Task: estimate the PBEsol result for Li6Sb4S9 (space group C2/m, no. 12).
Answer: formation energy -0.75 eV atom⁻¹

Q: What does r²SCAN give for thallium copper selenide (TlCuSe) (space group P4/nmm, no. 129)?
A: The formation energy is -0.30 eV atom⁻¹.
Experimentally, it has a formation enthalpy of -81.37 kJ/mol, or -0.2811 eV/atom (298 K, EMF of cells with a Cu+ solid electrolyte).

Q: What does r²SCAN give for scandium titanium oxide (ScTiO3) (space group R32, no. 155)?
A: The formation energy is -3.45 eV atom⁻¹.

Task: estimate the r2SCAN+rVV10 result for CaCs2SiTe4 (space group I-42m, no. 121).
Answer: formation energy -1.06 eV atom⁻¹

Q: What does r²SCAN give for thorium platinum boride (ThPt6B3) (space group P-6m2, no. 187)?
A: The formation energy is -0.60 eV atom⁻¹.

Q: What does r²SCAN give for cesium silver oxide (CsAg3O4) (space group P4/mmm, no. 123) (spin-unpolarized)?
A: The formation energy is -0.40 eV atom⁻¹.

Q: What does PBE give for Ag2PtCl6 (space group P-31m)?
A: The formation energy is -0.47 eV atom⁻¹.
When Ag2PtCl6 (Fm-3m) is measured, the formation enthalpy is -527 kJ/mol, or -0.607 eV/atom (single crystal, 298 K).

Task: estimate the r2SCAN+rVV10 result for ClF5 (space group I4, no. 79).
Answer: formation energy -0.72 eV atom⁻¹

Task: estimate the r²SCAN result for rubidium gold fluoride (Rb2AuF4) (space group I4/mmm, no. 139).
Answer: formation energy -2.10 eV atom⁻¹

Task: estimate the r2SCAN+rVV10 result for thallium niobium selenide (TlNbSe2) (space group P-6m2, no. 187).
Answer: formation energy -0.87 eV atom⁻¹

Task: estimate the r2SCAN+rVV10 result for sodium silver iron selenide (NaAgFe2Se4) (space group I-4, no. 82).
Answer: formation energy -0.50 eV atom⁻¹

Task: estimate the r²SCAN result for intermetallic FeIr3 (space group I4/mmm, no. 139).
Answer: formation energy -0.10 eV atom⁻¹

Task: estimate the r²SCAN result for iron chromium titanium oxide (FeCr2TiO6) (space group R3, no. 146).
Answer: formation energy -2.46 eV atom⁻¹

Task: estimate the PBE result for Ta5Os4 (space group C2/m).
Answer: formation energy -0.21 eV atom⁻¹

Task: estimate the r²SCAN result for Sr3Mn2O7 (space group I4/mmm).
Answer: formation energy -2.71 eV atom⁻¹

Task: estimate the PBEsol result for LiSbB2O6 (space group R-3, no. 148).
Answer: formation energy -2.09 eV atom⁻¹